| compound | symmetry | case | experimental value | theory | remark | result |
|---|---|---|---|---|---|---|
| FeCo6 | R-3m | (11-20) surface, 6.1 Å film | - | DFT (PBEsol) | - | ⟨d_NN⟩ 2.363 angstrom; z_max − z_min of the slab's atomic positions 5.025 angstrom; separation of the closest pair of atoms 2.331 angstrom |
| GaAlO3 | R-3 | (11-20) surface, 9.9 Å film | - | MACE-MPA-0 (machine-learned potential) | - | surface formation energy 1.6 J/m^2 |
| rhombohedral ordered La2Hf1.5Zr0.5O7 | R-3m, rhombohedral | - | - | DFT (PBE) | - | ρ 7.337 g/cm3; ⟨d_NN⟩ 2.170 angstrom; length of lattice vector a 7.665 angstrom; c 18.77 angstrom; mean nearest-neighbour (NN) distance of zirconium for a coordination number of 6 2.115 angstrom; mean nearest-neighbour (NN) distance of hafnium for a coordination number of 6 2.104 angstrom |
| monoclinic BiSbSeTe2 | Cm, monoclinic | V_Sb^{0} (next to 3 Se and 3 Te), 30-atom cell | - | PBE+D3(BJ) | - | mean radial displacement of the defect's first coordination shell (positive outward) 0.049 angstrom; maximum change in position of a host atom 0.178 angstrom |
| orthorhombic ordered In0.5Ga0.5P | Pmn21, orthorhombic | - | In0.5Ga0.5P (alloy, F-43m): band gap = 1.98 eV | HSE06@PBE | - | computed band gap 1.8 eV |
| rhombohedral AgAl | R-3m, rhombohedral | (11-20) surface plane, 8.9 Å film | - | PW91 | - | computed band gap 0.0 eV |
| SrH2 | Fm-3m | - | - | TPSS | - | computed largest gap near E_F 1.331 eV; computed HOMO-LUMO gap 1.331 eV |
| layered LCO | - | - | volume = 8.04 Å³/atom (298 K, diffraction) | DFT (PBEsol) | - | volume 8 Å^3/atom |
| wurtzite InSb | P63mc | - | InSb (F-43m): volume = 33.98 Å³/atom (diffraction) | DFT-LDA | - | volume 34 Å^3/atom |
| orthorhombic ordered Ge0.25Si0.75 | Amm2, orthorhombic | V_Si^{0} (next to 4 Si), under +0.75% of biaxial strain in the (11-20) plane, 32-atom cell, Ge-rich | - | DFT-LDA | doubtful: it includes the strain energy of another functional's geometry | ΔE_f 3.5 eV |
| ScSbSeTe2 | R3m | sheet, 1 layer | - | PBE+D3(BJ) | - | cleaving energy 0.6 J/m^2 |
| Fe4Te3S5 | R3 | - | - | PET-OMat-S (machine-learned potential) | - | E_form -0.3 eV/atom |